Simulation summary

Ba2LaRuO6 (P-1), -0.5% biaxial strain in the (100) plane by r²SCAN+rVV10 (remark: not the ground state) -> largest spin moment on one atom 1.809 μB, energy relative to the unstrained cell 0.405 meV/atom, mean in-plane stress, positive in tension -0.827 GPa; vs measured: unstrained Ba2LaRuO6 (P-1): ordered moment = 1.96 μB (powder, for Ru, neutron diffraction)
PdAu (Pmma) by PET-OMAD-S (machine-learned potential) -> bulk modulus 182 GPa
MgPtPdSi (No. 216) by r²SCAN -> volume 14.4 Å³/atom
BN (No. 216), +3.6% [111] uniaxial strain by DD-RSH-CAM -> theoretical band gap 6.56 eV; vs measured: unstrained BN (cubic, F-43m): band gap = 6.1 eV (single crystal, indirect, absorption onset, reflectance and transmittance)
LaCu5 (No. 216) by GGA-PBEsol -> density of states within about 0.2 eV of the Fermi level 0.491 states/eV per atom, shear modulus (Hill average) 32.34 GPa, Young's modulus (Hill average) 88.64 GPa, elastic constant C11 159.2 GPa, elastic constant C12 91.61 GPa, elastic constant C44 31.39 GPa
CsLiSnBr4Cl2 (No. 5) by HSE03 -> theoretical smallest direct gap 3.193 eV
hexagonal La2O3, +2.4% biaxial strain in (10-10), no Poisson relaxation by DD-r²SCANH -> theoretical smallest direct gap 6.113 eV; vs measured: La2O3 (C-form, Ia-3): optical gap = 5.6 eV (film, onset of strong absorption, UV absorption edge)
GaIn3As4 (No. 10), under 6 GPa by r²SCAN-L -> density of states within about 0.2 eV of the Fermi level 0.349 states/eV per atom
Ta2WMo3 (No. 123) by GGA-PBEsol -> theoretical band gap 0.00 eV
Li2InRhO4 (P2/m) by r²SCAN+D3(BJ)-ATM -> hole mass (harmonic mean over directions) 2.154 m_e
Ga2Al4N5As (No. 8) by LDA -> density of states within about 0.4 eV of the Fermi level 0.040 states/eV per atom
Ti2AgCu (No. 99) by GGA-PBEsol -> elastic Debye temperature 393.5 K
InAl3P4 (No. 25) by GGA-PBEsol -> static permittivity 11.3
Au2InAg2Sb (No. 115) by r²SCAN -> energy of formation -0.06 eV/atom
Y3Ru2Cu (P4/mmm) by GGA-PBEsol -> energy of formation -0.28 eV/atom
InAl2P3 (I-4m2), +1% biaxial strain in the (001) plane by r²SCAN -> strain normal to the (001) plane -1.040 %
Nb3AsP2 (No. 43) by PET-MAD-S 1.6 (machine-learned potential) -> energy of formation -0.99 eV/atom
HfSiC2 (Pmn21) by optB86b-vdW (remark: doubtful: it includes the strain energy of another functional's geometry) -> energy of formation -0.27 eV/atom
Mg4ZnSe5 (No. 166) by MACE-MPA-0 (machine-learned potential) -> elastic constant C44 34.61 GPa, Poisson's ratio (Hill average) 0.257, longitudinal speed of sound in a polycrystal 4.981 km/s, transverse speed of sound in a polycrystal 2.848 km/s, elastic Debye temperature 344.1 K
Ga5P3Se3 (No. 25) by LDA -> hole mass (harmonic mean over directions) 0.417 m_e
CrNi4 (No. 87) by TM (remark: doubtful: it includes the strain energy of another functional's geometry) -> energy of formation 0.02 eV/atom
ScIn4N5 (No. 119) by HSE (remark: without LO-TO splitting) -> top optical phonon 644 cm-1
TaNb2Cu6In3 (No. 65) by BEEF-vdW -> density of states within about 0.4 eV of the Fermi level 0.518 states/eV per atom
InGaSb2 (No. 26) by PET-MAD-S 1.6 (machine-learned potential) (remark: without LO-TO splitting) -> top optical phonon 207 cm-1
HfRu4Pt (No. 216), cell parameters taken from HfCo4Pt by LDA -> density of states within about 0.2 eV of the Fermi level 1.172 states/eV per atom
SrBeAsH (No. 156) by r²SCAN -> lattice constant a 4.003 Å, lattice constant c 4.726 Å, density 4.369 g/cm³, mean distance to the nearest neighbour 1.916 Å
Ag2In3Sn (Fmm2) by PET-OMat-S (machine-learned potential) -> transverse speed of sound in a polycrystal 1.404 km/s, elastic Debye temperature 164.2 K
YNbO4 (I41/amd) by MACE-MPA-0 (machine-learned potential) (remark: without LO-TO splitting) -> top optical phonon 873 cm-1; vs measured: YNbO4 (M fergusonite (monoclinic), C2/c): highest zone-centre phonon = 815 cm⁻¹ (powder, Raman-active modes only, Raman spectroscopy)
Y3Zn2CdIn6 (No. 12), +1% [010] uniaxial strain by r²SCAN (remark: without LO-TO splitting) -> top optical phonon 187 cm-1
LaTi2Ga4 (I4/mmm) by SOGGA -> volume 17.9 Å³/atom
SrMgZn2Ge2 (No. 164) by PET-MAD-S 1.6 (machine-learned potential) -> elastic constant C44 27.24 GPa, Poisson's ratio (Hill average) 0.265, longitudinal speed of sound in a polycrystal 4.154 km/s, transverse speed of sound in a polycrystal 2.349 km/s, elastic Debye temperature 283.1 K
ScMn5 (No. 216) by r²SCAN (remark: not the ground state; doubtful) -> lowest optical phonon at the zone centre (negative if imaginary) -30.36 cm⁻¹